DFT results

[r2SCAN+rVV10] HfZr2NbN4 (Pmm2) (remark: doubtful: it includes the strain energy of another functional's geometry): formation energy per atom = -1.83 eV atom⁻¹
[vdW-DF3-opt1] monoclinic ordered Ba0.5Sr0.5Ge2Sb2 (P2/m): formation energy per atom = -0.34 eV atom⁻¹
[r2SCAN+D3(BJ)] rhombohedral KAcSeTe (R3m) (remark: doubtful: it includes the strain energy of another functional's geometry): formation energy per atom = -1.94 eV atom⁻¹
[AM05] hexagonal WSiC2 (P63mc) (remark: doubtful: it includes the strain energy of another functional's geometry): formation energy per atom = 0.32 eV atom⁻¹
[HSE] cubic IrPTe (P213): formation energy per atom = -0.70 eV atom⁻¹
[MACE-MPA-0 (machine-learned potential)] trigonal MoGeAs (P3212): formation energy per atom = 0.03 eV atom⁻¹
[AM05] K2CaCdSb2 (P-4m2): formation energy per atom = -0.61 eV atom⁻¹
[r2SCAN+rVV10] hexagonal Nb3CoAl3Ge2 (niobium cobalt aluminum germanide) (P-62m): formation energy per atom = -0.41 eV atom⁻¹
[r²SCAN] cubic ScZrSi4 (scandium zirconium silicide) (F-43m): formation energy per atom = -0.24 eV atom⁻¹
[r²SCAN] monoclinic ordered In0.5Al0.25Ga0.25Sb0.25As0.75 (Cm): formation energy per atom = -0.38 eV atom⁻¹
[revTPSS] orthorhombic ordered GaP0.25As0.25Sb0.5 (Pmm2) (remark: doubtful: it includes the strain energy of another functional's geometry): formation energy per atom = -0.17 eV atom⁻¹
[GGA-PBEsol] tetragonal V2Pd intermetallic (P4/nmm): formation energy per atom = -0.19 eV atom⁻¹
[PET-OMAD-S (machine-learned potential)] orthorhombic Au2GeSe2Te (Imm2): formation energy per atom = 0.01 eV atom⁻¹
[optB88-vdW] monoclinic SnPt2S6 (tin platinum sulfide) (C2/m) (remark: doubtful: it includes the strain energy of another functional's geometry): formation energy per atom = -0.52 eV atom⁻¹
[r²SCAN] orthorhombic AgCu2AsS4 (Pmn21): formation energy per atom = -0.26 eV atom⁻¹
[HSE] hexagonal WPtCu intermetallic (P-6m2): formation energy per atom = -0.02 eV atom⁻¹
[MACE-MPA-0 (machine-learned potential)] trigonal PtNiCuAl3 intermetallic (P3m1): formation energy per atom = -0.62 eV atom⁻¹
[GGA-PBEsol] monoclinic Ga2AlPTe3 (Cm): formation energy per atom = -0.32 eV atom⁻¹
[WC] monoclinic BaHfN2O8 (C2/m) (remark: doubtful: it includes the strain energy of another functional's geometry): formation energy per atom = -1.38 eV atom⁻¹
[LDA] hexagonal TaNb2N3 (tantalum niobium nitride) (P63/mmc): formation energy per atom = -1.55 eV atom⁻¹
[HSE] tetragonal Hg3SnSeTe3 (P4/mmm): formation energy per atom = -0.12 eV atom⁻¹
[LDA] Cs2La2ZnCdSe6 (Amm2) (remark: doubtful: it includes the strain energy of another functional's geometry): formation energy per atom = -1.39 eV atom⁻¹
[GGA-PBEsol] monoclinic CdInGaSe2Te2 (C2): formation energy per atom = -0.43 eV atom⁻¹
[HSE] LaPO4 (I41/a): formation energy per atom = -3.12 eV atom⁻¹; vs experiment: LaPO4 (P21/c): formation enthalpy -1994 kJ/mol (powder, 298 K, oxide melt solution calorimetry)
[RPA@r2SCAN] tetragonal RhNiMg2 intermetallic (P4/mmm): formation energy per atom = -0.33 eV atom⁻¹
[vdW-DF3-opt2] tetragonal NbW2Pt3 intermetallic (P4/mmm): formation energy per atom = -0.35 eV atom⁻¹
[GGA-PBEsol] monoclinic ordered Hg0.25Zn0.75Te0.75S0.25 (Cm): formation energy per atom = -0.36 eV atom⁻¹
[PBEsol+D3] tetragonal AuCu2AsTe4 (I-42m) (remark: doubtful: it includes the strain energy of another functional's geometry): formation energy per atom = 0.07 eV atom⁻¹
[HSE] MgHg4S3Te2 (R3m): formation energy per atom = -0.37 eV atom⁻¹
[HSE] orthorhombic W3Rh5 intermetallic (Amm2): formation energy per atom = -0.25 eV atom⁻¹
[SOGGA11] hexagonal Ag5Si (silver silicide) (P-62m): formation energy per atom = 0.12 eV atom⁻¹
[PET-OMAD-S+D3(BJ) (machine-learned potential)] orthorhombic In3NP2 (C222): formation energy per atom = -0.03 eV atom⁻¹